DFT results

Within DFT-HSE06, orthorhombic strontium carbonate (Ama2) is found to have an average volume per atom of 14.4 Å³ per atom. Experiment gives SrCO3 (Pnma) a volume of 12.95 Å³/atom (diffraction).
Within DFT-HSE06, the P_O defect (3-fold site) in rhombohedral La2PbSnO6 (R3) (1 out of 24) (remark: doubtful: the cell isn't fully relaxed) is found to have a computed widest gap in the density of states around EF of 2.005 eV, a computed HOMO-LUMO energy gap ΔEHL of 1.238 eV, a total spin magnetic moment of the cell of 1 Bohr magnetons and a largest local spin magnetic moment μ_spin of 0.394 Bohr magnetons.
The Si_P defect (site 1 of 5) in trigonal Ga5AlP5As (P3m1) (1 out of 15) was studied in DFT-r2SCAN, where its lattice parameter a equals 3.869 Å, its unit-cell edge length c equals 19.25 Å, its doped-site bond distance d_avg, averaged over the 4 nearest neighbours equals 2.381 Å and its ΔV/V (per-atom volumes) equals 0.446 %.
Within DFT-PBEsol, the (100) surface plane of tetragonal chromium nitride (I4/m) (11.2 Å thick film) is found to have a workfunction of 4.48 eV.
monoclinic MgZn2HgSeTe3 (Pm) was studied in DFT-r2SCAN, where its compression modulus equals 46 GPa.
Within DFT (LDA), the Te_i (q = 0) defect in trigonal HfPtPd2Te8 (P3m1) (36-atom supercell, elemental reference states) (remark: doubtful: it includes the strain energy of another functional's geometry) is found to have a defect formation energy of 0.37 eV.
Within HSEsol, trigonal TaW3Se7Te (P3m1) is found to have an electronic density of states near the Fermi level (within about 0.4 eV) of 0.206 states/eV per atom.
Within DFT-PBEsol, MnAg3Se4 (I-42m) is found to have an average volume per atom of 23.8 Å³ per atom.
Within DFT-r2SCAN, the (11-20) surface plane of hexagonal HfZrPd4In2 (P-6m2) (4.5 Å thick film) is found to have a workfunction of 4.46 eV.
Within DFT-PBEsol, the (100) surface plane of tetragonal HfNb2VC4 (I4/mmm) (6.6 Å thick film) is found to have a workfunction of 3.53 eV.
Within SCAN+rVV10, the (100) surface plane of orthorhombic CaPtGe (Imm2) (4.3 Å thick film) (remark: doubtful: it includes the strain energy of another functional's geometry) is found to have a γ_surf of 1.17 J m-2.
Within DFT (LDA), the (100) surface plane of tetragonal TiPt7 (I4/mmm) (3.9 Å thick film) (remark: doubtful) is found to have an electronic density of states near the Fermi level (within about 0.2 eV) of 1.242 states/eV per atom.
Within r²SCAN+D3(BJ), the Sb_S defect (site 6 of 8) in trigonal Ta2WVS8 (P3m1) (1 out of 24) (remark: doubtful) is found to have an electronic density of states near the Fermi level (within about 0.4 eV) of 0.429 states/eV per atom, a spin polarization P close to the Fermi level of -19.28 % and a total spin magnetic moment of the cell of 7.289 Bohr magnetons.
Within DFT-PBEsol, the Hf_W defect in tetragonal Ta3W (P4/mmm) (1 out of 8) is found to have a substitution energy of 0.55 eV.
Within DFT-PBEsol, Nb2WSiGe5 (C2) is found to have a computed bandgap of 0.00 eV.
rhombohedral nickel carbide was studied in BEEF-vdW, where its electronic density of states near the Fermi level (within about 0.4 eV) equals 0.607 states/eV per atom.
The S_O defect in a sheet of nickel dioxide (1 out of 24) was studied in DFT-HSE06 (remark: doubtful), where its conduction band minimum below the vacuum level equals 6.29 eV.
Within DFT-HSE06, a (100)-oriented film of YZnSn2 (approximately 9 Å thick, with In on the outermost Sn sites) (remark: doubtful) is found to have a workfunction of 4.09 eV.
Within DFT-PBEsol, the In_As (q = 0) defect (site 2 of 4) in monoclinic InGa4As4Sb (Cm) (calculated in a cell of 30 atoms) is found to have a computed HOMO-LUMO energy gap ΔEHL of 0.000 eV.
Within DFT-PBEsol, the v_Mo (q = 0) defect (next to 6 As, 3 Mo and 2 Nb) in monoclinic NbMo3As6 (Cm) (30-atom supercell, elemental reference states) is found to have a defect formation energy of 2.46 eV.
Within DFT-r2SCAN, the (010) surface of Ca5MnP4 (Cm) (4.0 Å film) (remark: not the ground state) is found to have a largest local spin magnetic moment μ_spin of 4.145 Bohr magnetons.
monoclinic ZrSn3S7Se (Pm) was studied in DFT (LDA), where its average volume per atom equals 21.9 Å³ per atom.
tetragonal Mg3Pd12Ag (P4/mmm) was studied in DFT-r2SCAN, where its lattice parameter a equals 3.940 Å and its unit-cell edge length c equals 15.71 Å.
Within DFT-PBEsol, hexagonal MgAu2Ga (P63/mmc) is found to have an average volume per atom of 17.9 Å³ per atom. When MgAu2Ga (P63/mmc) is measured, the volume is 17.91 Å³/atom (297 K, diffraction).